Computed values

cubic Sc4PSe3 in Pm-3m, cubic, (111)-plane biaxial strain: +2% by DFT (LDA) (remark: doubtful) → DOS within ~0.2 eV of EF 0.467 states/eV per atom
Ti3N2 in R-3c, on the lattice of Zr3N2 by DFT (LDA) → DOS within ~0.2 eV of EF 0.641 states/eV per atom
tetragonal Cu2Sn in P4/nmm, tetragonal by AM05 → DOS within ~0.2 eV of EF 0.313 states/eV per atom
tetragonal MgRu2B2 in P4/mbm, tetragonal by HSE03 → DOS within ~0.2 eV of EF 0.242 states/eV per atom
trigonal Zn2LaS3 in P-3m1, trigonal by DFT-HSE06 → DOS within ~0.2 eV of EF 0.267 states/eV per atom, GH 33.02 GPa, VRH-averaged elastic modulus E 87.14 GPa, elastic stiffness constant C11 118.4 GPa, elastic stiffness constant C12 61.12 GPa, elastic stiffness constant C13 52.61 GPa
orthorhombic ScFeO3 in Amm2, orthorhombic by TM (remark: not the ground state) → DOS within ~0.2 eV of EF 0.292 states/eV per atom, electron spin polarization in an energy window around EF -39.08 %, maximum local spin moment 3.824 Bohr magnetons; vs experiment: ScFeO3 (R3c): ordered moment = 3.71 μB (for Fe, roughly, at 5 K)
trigonal ZrPt2Se4Te2 in P3m1, trigonal by HSE06+D3(BJ) → DOS within ~0.2 eV of EF 0.129 states/eV per atom
AgCuIn in I4mm, -4.5% biaxial strain in the (100) plane by DFT-PBEsol → DOS within ~0.2 eV of EF 0.278 states/eV per atom, mean Fermi speed 11.41 10⁵ m/s, strain energy per atom 8.500 meV per atom, mean in-plane normal stress in the tension-positive convention -1.614 GPa
LaAl2B2 in P-3m1 by r²SCAN+D3(BJ) → DOS within ~0.2 eV of EF 0.463 states/eV per atom
rhombohedral RuNiSn4 in R-3m, rhombohedral by DFT-r2SCAN → DOS within ~0.2 eV of EF 0.443 states/eV per atom
orthorhombic CaAg3Al2 in Cmmm, orthorhombic by DFT-r2SCAN → DOS within ~0.2 eV of EF 0.321 states/eV per atom, ħω_p (directional average) 5.518 eV, orientationally averaged ρλ figure of merit 14.34 10⁻¹⁶ Ω m²
cubic ScHfRuPt in F-43m, cubic, fixed ScHfRuCo cell by r²SCAN+rVV10 → DOS within ~0.2 eV of EF 0.649 states/eV per atom, mean Fermi speed 4.958 10⁵ m/s
orthorhombic La2AuAg3 in Pmm2, orthorhombic, at 4 gigapascals by vdW-DF-cx → DOS within ~0.2 eV of EF 0.920 states/eV per atom
BaRh2Ge2 in I4/mmm, on the lattice of BaAg2Ge2 by DFT-PBEsol → DOS within ~0.2 eV of EF 0.827 states/eV per atom, ħω_p (directional average) 4.089 eV, Drude ħω_p (ab-plane component) 4.169 eV, bare c-axis plasma frequency ωp,c 3.924 eV, orientationally averaged ρλ figure of merit 12.45 10⁻¹⁶ Ω m², basal-plane ρλ 10.79 10⁻¹⁶ Ω m²
tetragonal Pt2RhAl in P4/mmm, tetragonal by DFT-PBEsol → DOS within ~0.2 eV of EF 0.649 states/eV per atom, mean Fermi speed 4.986 10⁵ m/s
MoZn3 in Pm-3m by DFT-HSE06 → DOS within ~0.2 eV of EF 0.178 states/eV per atom, mean Fermi speed 5.955 10⁵ m/s
SrReGe in P4/nmm by DFT-HSE06 → DOS within ~0.2 eV of EF 0.674 states/eV per atom
tetragonal BaCuGaGe2 in I-4m2, tetragonal, fixed BaAgGaGe2 cell by r²SCAN+SOC → DOS within ~0.2 eV of EF 0.288 states/eV per atom
Zr4C5 in I4/m, on the lattice of Ti4C5 by DFT-HSE06 → DOS within ~0.2 eV of EF 0.258 states/eV per atom
trigonal Sc2S in P-3m1, trigonal, fixed Sc2Se cell by DFT (LDA) → DOS within ~0.2 eV of EF 1.194 states/eV per atom, mean Fermi speed 2.015 10⁵ m/s
Mo3SSe3Te2 in P3m1, on the lattice of Zr3SSe3Te2 by DFT-r2SCAN → DOS within ~0.2 eV of EF 0.558 states/eV per atom, electron spin polarization in an energy window around EF 94.16 %, maximum local spin moment 2.068 Bohr magnetons
orthorhombic VMnIrPt in Pmmm, orthorhombic by DFT-PBEsol (remark: doubtful) → DOS within ~0.2 eV of EF 0.641 states/eV per atom, mean Fermi speed 4.131 10⁵ m/s, electron spin polarization in an energy window around EF -19.93 %, GH 173.5 GPa, VRH-averaged elastic modulus E 425.2 GPa, maximum local spin moment 2.252 Bohr magnetons
TaSiC2 in Pmn21 by DFT-r2SCAN → DOS within ~0.2 eV of EF 0.324 states/eV per atom
hexagonal Hf2OSe in P63/mmc, hexagonal by HSE12s+SOC → DOS within ~0.2 eV of EF 0.208 states/eV per atom